At the MACE-MPA-0 (machine-learned potential) level, In2GaAs3 (indium gallium arsenide) (P3m1, No. 156) shows a bulk elastic modulus of 53 GPa. According to PBE+D3(BJ), WMoS2Se2 (P-6m2, No. 187) has a bulk elastic modulus of 60 GPa. At the PET-OMat-S (machine-learned potential) level, CoNiAu2Sn4 intermetallic (P2/m, No. 10) shows a bulk elastic modulus of 93 GPa. At the PET-OMat-S (machine-learned potential) level, FePtNi3 intermetallic (I4mm, No. 107) shows a bulk elastic modulus of 197 GPa. According to SevenNet-l3i5 (machine-learned potential), HfTi2Cr2N5 (hafnium titanium chromium nitride) (R3m, No. 160) has a bulk elastic modulus of 200 GPa. At the MACE-MPA-0 (machine-learned potential) level, Mg4SSeTe2 (P3m1, No. 156) shows a bulk elastic modulus of 44 GPa. At the PET-OMAD-S (machine-learned potential) level, bcc calcium metal shows a bulk elastic modulus of 17 GPa. In the lab, Ca (Fm-3m) shows a bulk modulus of 17.5 GPa (298 K). At the DFT (PBE) level, copper (Cu) shows a bulk elastic modulus of 141 GPa. Experimentally, it has a bulk modulus of 138 GPa (293 K). At the DFT-LDA level, CdZn2S3 (cadmium zinc sulfide) (P3m1, No. 156) (fixed CdZn2Se3 cell) shows a bulk elastic modulus of 38 GPa. According to rVV10, WO2 (P63/mmc) has a bulk elastic modulus of 112 GPa. According to DFT (PBEsol), ZrWC (zirconium tungsten carbide) (P3m1, No. 156) has a bulk elastic modulus of 231 GPa. According to DFT-LDA, zinc monoselenide (ZnSe) (P6_3mc, No. 186) (fixed ZnS cell) has a bulk elastic modulus of 136 GPa. As measured, unstrained ZnSe (F-43m) has a bulk modulus of 62.4 GPa. At the PET-OMat-S (machine-learned potential) level, InGa2AlSb4 (indium gallium aluminum antimonide) (Pmm2, No. 25) shows a bulk elastic modulus of 42 GPa. At the PET-OMat-S+D3(BJ) (machine-learned potential) level, In3GaSe3S (P3m1, No. 156) shows a bulk elastic modulus of 29 GPa. At the PET-OMat-S (machine-learned potential) level, Ac3Si (actinium silicide) (P6_3/mmc, No. 194) shows a bulk elastic modulus of 38 GPa. According to DFT-LDA, WP (I41md) (on the lattice of TaP) has a bulk elastic modulus of 188 GPa. At the SevenNet-0 (machine-learned potential) level, ordered NiGe0.25Si0.75 (Pm, No. 6) shows a bulk elastic modulus of 157 GPa. According to DFT (PBE), Sr2AgO6I (Fm-3m) has a bulk elastic modulus of 92 GPa. At the DFT (PBEsol) level, LaAg intermetallic (Pm-3m, No. 221) shows a bulk elastic modulus of 58 GPa. As measured, it has a bulk modulus of 48.9 GPa (270 K, from measured elastic constants). According to PET-OMAD-S (machine-learned potential), Ta3NbCN3 (Cm, No. 8) has a bulk elastic modulus of 244 GPa. At the SevenNet-0 (machine-learned potential) level, Pd2NiCd intermetallic (Pmm2, No. 25) shows a bulk elastic modulus of 140 GPa. According to MACE-MPA-0 (machine-learned potential), CsCl-type LuHg (Pm-3m) has a bulk elastic modulus of 71 GPa. At the PET-OMat-S (machine-learned potential) level, FeCoPtNi intermetallic (Pmmm, No. 47) shows a bulk elastic modulus of 179 GPa. According to SevenNet-0 (machine-learned potential), SiSnGe2O8 (P2/m, No. 10) has a bulk elastic modulus of 221 GPa.